Computed values

When InSi2 (#166) is calculated with MACE-MPA-0 (machine-learned potential), the formation energy is 0.25 eV per atom.
When Mg3AgCu2 (#164) is calculated with PET-OMat-S (machine-learned potential), the shear modulus (Hill average) is 31.74 GPa, the Young's modulus (Hill average) is 82.00 GPa, the elastic constant C11 is 123.0 GPa, the elastic constant C12 is 43.41 GPa, the elastic constant C13 is 30.18 GPa and the elastic constant C33 is 136.8 GPa.
We ran PBEsol on HSE06 bands with spin–orbit coupling on CaMgSe2 (#123) (-0.5% (100) biaxial strain) and found that its electron mobility at 300 K (mean over directions) is 89.59 cm²/(V s), its electron mobility at 300 K (in the strained plane, on average) is 92.79 cm²/(V s) and its electron mobility at 300 K (normal to the strained plane) is 83.19 cm²/(V s).
We ran GGA-PBEsol on SrNi2Si2 (#139) (-1.2% (001) biaxial strain) and found that its lowest optical phonon at the zone centre (negative if imaginary) is 132.1 cm⁻¹.
We ran EAM (force field) on TaPd3 (#59) and found that its volume is 15.8 Å³ per atom. In experiments on TaPd3 (I4/mmm), the volume is 15.01 Å³/atom (diffraction).
We ran r2SCAN+rVV10 on Ti2Ru4NiAl3 (#99) and found that its formation energy is -0.77 eV per atom.
We ran MS1 on wurtzite Si0.5Ge0.5 (#186) and found that its volume is 21.2 Å³ per atom.
We ran GGA-PBEsol on chalcopyrite magnesium silicon arsenide (applied [001]–[100] shear of +5.4%) (remark: doubtful) and found that its static dielectric constant is 12.7.
When ScInSe2 (#194) is calculated with HSE, the elastic Debye temperature is 253.9 K.
We ran r²SCAN on Mg2Cd2HgTe5 (#160) (-3.6% (0001) biaxial strain) and found that its lowest optical phonon at the zone centre (negative if imaginary) is 17.03 cm⁻¹.
When Na4GaI5 (I4/m) is calculated with GGA-PBEsol, the calculated smallest direct gap is 2.565 eV.
When Ti2V3Fe (R-3m) is calculated with GGA-PBEsol, the volume is 13.7 Å³ per atom.
When LaScNi2Al2 (#164) is calculated with MACE-MPA-0 (machine-learned potential), the shear modulus (Hill average) is 31.66 GPa, the Young's modulus (Hill average) is 82.02 GPa, the elastic constant C11 is 140.2 GPa, the elastic constant C12 is 64.22 GPa, the elastic constant C13 is 31.11 GPa and the elastic constant C33 is 92.46 GPa.
When Na2LaBiSe4 (#10) is calculated with GGA-PBEsol, the calculated band gap is 1.51 eV.
We ran r²SCAN on Ti3VC2 (#166) and found that its volume is 12.5 Å³ per atom.
When ordered Ba0.5Ca0.5As (#187) (uniaxially strained by -1% along [1-100]) is calculated with r²SCAN, the calculated band gap is 0.17 eV.
When Cd2N2Se3S3 (#1) is calculated with r2SCAN+D3(BJ), the formation energy is 0.13 eV per atom.
We ran r²SCAN on Ti3Pt2CoAl3 (#189) and found that its density is 8.266 g/cm³, its mean distance to the nearest neighbour is 2.547 Å, its lattice constant a is 6.967 Å, its lattice constant c is 3.219 Å and its mean distance from the Pt site to its 11 nearest neighbours is 2.775 Å.
We ran rev-vdW-DF2 on HgGaCl (#156) and found that its lattice constant a is 4.218 Å, its lattice constant c is 5.515 Å, its density is 5.974 g/cm³ and its mean distance to the nearest neighbour is 2.872 Å.
When K3RbAg2Bi2 (#6) is calculated with r2SCAN+rVV10 (remark: doubtful: it includes the strain energy of another functional's geometry), the formation energy is -0.39 eV per atom.
When MgCd2HgS4 (#121) (+1% equibiaxial strain in (001), other strain components zero) is calculated with mBEEF, the energy relative to the unstrained cell is 1.337 meV/atom and the mean in-plane stress, positive in tension is 1.151 GPa.
When LuYBi2 (C2/m) is calculated with GGA-PBEsol, the volume is 29.6 Å³ per atom.
When Cs3K2AuSb2 (#166) is calculated with GGA-PBEsol, the volume is 39.6 Å³ per atom.
We ran PET-OMat-S (machine-learned potential) on InFeB2O6 (#148) (remark: not the ground state; without LO-TO splitting) and found that its highest zone-center phonon frequency is 1193 cm⁻¹.